Simulation summary

Compound, Space group, System, Functional, Result
CuLi2Sb, #216, -, HSE, atomic volume 16 Å^3/atom
Sm3Y2Pt2Bi, I-42m, -, r²SCAN, bulk modulus K 66 GPa
apatite calcium fluoride phosphate, -, pH: 7, "a Pourbaix diagram (r2SCAN, with tabulated energies of ions and oxides)", "aqueous decomposition free energy ΔG_pbx at 1.23 V and pH 7 0.05 eV per atom; fraction of non-O, non-H atoms dissolved or released as gas at pH 7 and 1.23 V 100 %; volume of oxygen-bearing solid decomposition products relative to the original volume at 1.23 V and pH 7 0.0"
Hf2Sc3RbN6, #194, -, r²SCAN, shear modulus μ 107 GPa; elastic modulus 266 GPa
Ni7O8, Fm-3m, -, HSE, computed minimum direct energy gap 3.00 eV; ρ 6.29 g/cc; E_compound − E_competing phases 15 meV atom⁻¹
Ga16PtCa7Se16S16, #3, -, GGA-PBEsol, computed energy gap 1.7 eV
Sr2HfSiO6, Fm-3m, -, r²SCAN, atomic volume 12 Å^3/atom
Ni14CuZn5N4, P4/m, -, r²SCAN, shear modulus μ 65 GPa; elastic modulus 176 GPa
Rh6Mg5As6, #229, -, GGA-PBEsol, formation energy from the elements -0.6 eV per atom
LiBaSr2CuSc2O5Te2, I-4m2, -, "G0W0 from r2SCAN, before the exciton", "computed Eg (G0W0, no excitonic correction) 3.30 eV"
Te2SO7, Pmn21, -, HSE, computed energy gap 5.0 eV
Ga2CuFe, #225, -, r²SCAN, bulk modulus K 132 GPa
(01-12) Sn6Co3NiTe6 surface, #148, -, r²SCAN, specific surface energy 0.7 J/m2
AlGaMgO4, #74, -, r²SCAN, shear modulus μ 115 GPa; elastic modulus 291 GPa
ZnBeS2, Pmc21, -, "HSE06 with spin-orbit coupling where it matters, at 300 K", hole density-of-states effective mass (HSE06) 0.91 m_0
CuHg2AlTe4, I-4, -, r2SCAN+rVV10, atomic volume 31 Å^3/atom